At the DFT (PBEsol) level, CsAlS2 (space group C2/c) shows a mean clamped-ion dielectric constant of 3.620 and a zero-frequency electronic refractive index (directional average) of 1.903.
At the DFT (PBEsol) level, Cr8Al3B (space group P422) shows a lowest q = 0 optical phonon frequency ν_opt (minus sign if imaginary) of 68.11 cm-1.
At the DFT (r2SCAN) level, Cu2InGaSe2Te2 (space group C2) shows an a of 8.379 Å, a lattice parameter b of 11.81 Å, a length of lattice vector c of 5.924 Å, a ρ_calc of 5.798 g cm⁻³, an average nearest-neighbour interatomic distance of 2.499 Å and an interaxial angle β in the conventional cell of 134.9 deg.
According to DFT (PBEsol), HgAl2Se2 (space group R-3m) (remark: doubtful: it relaxed to a cell whose proportions differ from the given one's by over 8%) has a theoretical direct band gap of 1.293 eV.
At the HISS level, AgMnO2 (space group C2/m) (+2% biaxial strain in the (100) plane, other dimensions held) (remark: not the ground state) shows a net magnetic moment μ of 1.00 Bohr magnetons per atom.
At the PET-OMAD-S+D3(BJ) (machine-learned potential) level, AgCuSc2Se4 (space group I-4) (pressure: 4 GPa) shows a volume of 22.8 A^3/atom.
At the hybrid DFT (HSE06) level, V2O5 (space group P-1) (pressure: 12 GPa) (remark: doubtful: the cell isn't fully relaxed) shows a highest Gamma-point phonon wavenumber of the calculated cell of 1064 cm-1.
At the EAM (force field) level, Mg5Co (space group P4/mmm) (remark: doubtful: it relaxed to a cell whose proportions differ from the given one's by over 8%) shows a lowest q = 0 optical phonon frequency ν_opt (minus sign if imaginary) of 78.97 cm-1.
At the OFR2 level, BaLaAgS3 (space group Cmcm) shows an electron effective mass m* of 0.88 m0.
As measured, Si0.5Ge0.5 (diamond-type random alloy, Fd-3m) has a highest zone-centre phonon of 490 cm⁻¹ (film, 300 K, Raman scattering). According to PET-OMat-S (machine-learned potential), wurtzite SiGe (space group P63mc) (+3.6% shear strain between [11-20] and [0001]) (remark: without LO-TO splitting) has a top zone-centre optical mode of 398 cm-1.
According to DFT (PBEsol), Ba2SrRuS6 (space group I4/m) (remark: without LO-TO splitting) has a top zone-centre optical mode of 354 cm-1.
According to r2SCAN+SOC, Li2HgPbTe4 (space group I-42m) has a ΔEf of -0.52 eV/atom.